Computed values

[PBEsol] monoclinic Ga4ZnNi (C2/m): distance from zinc to the closest atom in its first coordination shell = 2.554 Å, distance from Zn to its farthest first-shell neighbor = 2.667 Å
[PBE+D3] MgS (P63mc), +2.4% biaxial strain in the (0001) plane, other dimensions held: calculated minimum direct band gap = 3.135 eV
[PBE] tetragonal In2Ti3Zr3C2 (P-4m2), under biaxial strain of +1.5% in the (001) plane: cell volume per atom = 17.6 A^3/atom
[PBEsol] trigonal Zn3SSeTe (P3m1), ε_biax = -1.5% in the (0001) plane, all other strains zero: E_strain = 5.357 meV/atom, mean biaxial stress (tension positive) = -2.345 GPa
[SevenNet-0 (machine-learned potential)] monoclinic Zr3Sr5Si8 (C2) (remark: without LO-TO splitting): highest optical phonon frequency at Γ = 372 cm^-1
[HSE06@PBE] Li2BiNbO6 (R-3), +1% biaxial strain in the (0001) plane: calculated band gap = 2.64 eV
[PBE] SiO2 (C2), +0.75% biaxial strain in the (001) plane: electron effective mass = 0.58 mₑ; vs lab value: SiO2 (amorphous): electron mass = 0.5 m_e (film, tunnelling effective mass, thermally grown thin oxide, Fowler-Nordheim tunnelling)
[PBEsol] tetragonal Zr2GeSiO8 (I-4) (remark: doubtful): harmonic average of the effective mass of holes over crystal directions = 1.488 mₑ
[PW91] Bi2PbSe4, 2D slab, uniaxial strain of +2% in the sheet plane, transverse to the shortest primitive vector: calculated band gap = 0.80 eV
[PBEsol] orthorhombic Zn2Hg3Pb3Se8 (Cmm2): crystal density = 6.789 g/cm³, average nearest-neighbor distance ⟨d_NN⟩ = 2.590 Å, lattice parameter along the a axis = 8.754 Å, unit-cell parameter b = 8.782 Å, length of lattice vector c = 12.64 Å, avg. NN distance at the Pb site (4 neighbors) = 2.917 Å
[RPBE] tetragonal Al4CoRhIr2 (P4/mmm): density of states within about 0.2 eV of the Fermi energy = 0.225 states/eV per atom, spin polarisation in the vicinity of the Fermi level = 38.95 %, largest atomic spin magnetic moment = 0.604 Bohr magnetons
[PBE] rhombohedral Zn3Cd2S4Te (R3m): calculated band gap = 0.00 eV
[PW91] chalcopyrite silver gallium diselenide: cell volume per atom = 25.7 A^3/atom; vs lab value: volume = 24.42 Å³/atom (diffraction)
[PBE] orthorhombic ZnNi2Mn (Pmmm), +4.5% [010]/[100] shear strain: net spin moment = 1.08 Bohr magnetons per atom
[r2SCAN] monoclinic TiZr6HfN8 (P2/m), [010] axis strained uniaxially by +1.5%: distance from N to its farthest first-shell neighbor = 2.318 Å, average lateral strain = -0.402 %
[r2SCAN] monoclinic Pt3PdGe2Si2 (Pm): cell volume per atom = 15.7 A^3/atom